WZrO5 [Pmn21, orthorhombic], ε_biax = +3.6% in the (010) plane
functional: PET-OMAD-S (machine-learned potential)
cell volume per atom: 15 Å^3/atom

Co3CdMg2O6 [R3, rhombohedral]
functional: DFT-PBEsol
remark: not the ground state
cell volume per atom: 12 Å^3/atom

cubic perovskite ZrCaO3
functional: DFT-PBEsol
cell volume per atom: 14 Å^3/atom
measured: volume = 12.99 Å³/atom (diffraction)

InAg [P4/mmm, tetragonal], ε_biax = +1% in the (110) plane
functional: DFT (LDA)
cell volume per atom: 19 Å^3/atom

InNiAu [P63/mmc, hexagonal]
functional: SevenNet-0 (machine-learned potential)
cell volume per atom: 16 Å^3/atom

Li2Cu [R3m]
functional: DFT-PBE
cell volume per atom: 14 Å^3/atom

NiCoFe [P3m1, trigonal], uniaxially strained by -2% along [0001]
functional: MACE-MPA-0 (machine-learned potential)
cell volume per atom: 11 Å^3/atom

ZnHgTe2 [R3m, rhombohedral]
functional: DFT-PBEsol
cell volume per atom: 31 Å^3/atom

Zn3Te2S [Cmc21]
functional: DFT-PBEsol
cell volume per atom: 25 Å^3/atom

GaAlB2N4 [Amm2, orthorhombic]
functional: MS2
cell volume per atom: 8 Å^3/atom

TaRuBa2O6 [Fm-3m, cubic], uniaxially strained by +3% along [001]
functional: PET-OMat-S (machine-learned potential)
cell volume per atom: 14 Å^3/atom

VCr2O3F3 [Pmn21]
functional: PBE+U
cell volume per atom: 11 Å^3/atom

Ag2S [Fm-3m, cubic]
functional: PBEsol+D3(BJ)
cell volume per atom: 18 Å^3/atom
measured: Ag2S (P21/c): volume = 18.95 Å³/atom (diffraction)

TaIr3O8 [Cmmm]
functional: DFT-PBE
cell volume per atom: 11 Å^3/atom

Co5CuS8 [F-43m, cubic]
functional: PET-OMat-S (machine-learned potential)
cell volume per atom: 15 Å^3/atom

Ta2O5 [Pmmn, orthorhombic], uniaxially strained by +0.75% along [010]
functional: PET-OMAD-S (machine-learned potential)
cell volume per atom: 14 Å^3/atom
measured: unstrained Ta2O5 (Pmmm): volume = 12.73 Å³/atom (diffraction)

Sn6LaLu [P4/mmm, tetragonal]
functional: DFT-r2SCAN
cell volume per atom: 26 Å^3/atom

Sn2GaY2Sb [Amm2, orthorhombic]
functional: PET-OMAD-S (machine-learned potential)
cell volume per atom: 25 Å^3/atom

face-centered cubic Au
functional: SevenNet-0 (machine-learned potential)
cell volume per atom: 18 Å^3/atom
measured: volume = 16.96 Å³/atom (diffraction)

Pt2SnSe6 [P-3m1, trigonal], ε_biax = +3% in the (0001) plane
functional: rev-vdW-DF2
cell volume per atom: 23 Å^3/atom

B2 AlCo
functional: MACE-MPA-0 (machine-learned potential)
cell volume per atom: 12 Å^3/atom

Sn2S3Se [Pmc21]
functional: PBE+D3(BJ)
cell volume per atom: 23 Å^3/atom

Hg3CdBr8 [P-42m, tetragonal], ε_biax = +1% in the (001) plane
functional: PET-OMAD-S+D3(BJ) (machine-learned potential)
cell volume per atom: 30 Å^3/atom

Mg2CaN2 [P-3m1, trigonal]
functional: DFT-PBEsol
cell volume per atom: 13 Å^3/atom